Calculated properties

Compound  Space group  Case  Theory  Remark  Magnetic moment per atom [μB/atom]  expt.
Cu₂Pd₈Fe  C2/m  biaxial ε_∥ = +2%, (001) plane  DFT-HSE06  -  0.53  -
Ga₂Ni₄GdLa  P6̄m2  -  DFT-r2SCAN  -  0.90  -
lithium iron dioxide (LiFeO₂)  I4₁/amd  magnetic moments in a 90° spiral  DFT (LDA)  -  0.00  -
FeGe₄S₂Te₃  Cm  -  DFT-PBEsol  -  0.32  -
CsCrO2  Fd-3m  -  DFT (LDA)  -  0.75  -
Zn₅Gd  P6/mmm  -  DFT-PBEsol  -  1.18  -
W2CoPt  Pmmm  on the lattice of W2IrPt  r²SCAN-L  -  0.21  -
MnGeSe₄  C2/m  ferromagnetic configuration  rVV10  -  0.42  -
MnHf₂Se₃S₃  Cm  -  rVV10  -  0.33  -
MnNbAs  P6̄2m  -  PBEsol+SOC  not the ground state; doubtful: the cell's symmetry or starting geometry may have kept it from a lower structure  0.47  -
CoGaF₆  R3̄  same cell size and shape as CrCoF₆  DFT-HSE06  -  0.50  -
Cr5NiTe8  P2/m  -1.5% biaxial strain in the (001) plane  DFT-r2SCAN  -  1.14  -
Pd₂Rh₇Ni  C2  -  DFT-r2SCAN  -  0.29  -
neptunium(III) fluoride (NpF₃)  P6₃/m  -  PBEsol+U  -  1.00  -
SnMn₃Sc₈N₂  Amm2  -  DFT-PBEsol  -  0.51  -
Co4Pd5PtNi2  P1  P1 order with 25% unlike pairs  HISS  doubtful: the cells may be in different spin or electronic states, so their differences needn't come from the stated change  1.03  -
CoFeF₆  R3̄  -  HISS  -  0.12  -
Cs2LiVI6  P-3m1  +3% uniaxial strain along [0001], other dimensions held  vdW-DF2  -  0.20  -
V2AlO6  C2/m  on the lattice of V2InO6  DFT-r2SCAN  -  0.11  -
Mn₅B₂Si  I4/mcm  -  DFT-r2SCAN  -  1.17  saturation moment per atom 0.7662 μB (polycrystal, 5 K, SQUID magnetometry)
MnCuO₂  P1̄  -2% [100] uniaxial strain  DFT-HSE06  -  0.00  -
full-Heusler InFeCo₂  -  -  r²SCAN+SOC  -  1.37  -
PtMnPb2O6  R-3  -  DFT-HSE06  -  0.30  -
rhodium(IV) oxide (RhO₂)  R3̄m  same cell size and shape as CoO₂  DFT (LDA)  -  0.12  -
Rh₃Mn₂In  P4/mmm  +1.6% [001] uniaxial strain  EV93  -  1.39  -
Cu₃BaO₄  Cmmm  -  EV93  doubtful  0.12  -
Pb₂NiCoZr₂  P4̄m2  -  DFT-r2SCAN  -  0.16  -
rosiaite-type nickel(II) antimonate  -  -  DFT-HSE06  -  0.22  -
FeNi  Pm3̄m  -  DFT (LDA)  -  1.68  Fe0.5Ni0.5 (alloy, Fm-3m): saturation moment per atom 1.65 μB (magnetisation)
Rh₃Mn₂Mg  P4/mmm  -  DFT-r2SCAN  -  1.35  -
Co₇Hf₂  C2/m  -  r²SCAN+rVV10  -  1.11  -
Co₂SrO₃  Cmmm  [001]–[010] shear strain: +1.12%  DFT-HSE06  doubtful  0.33  -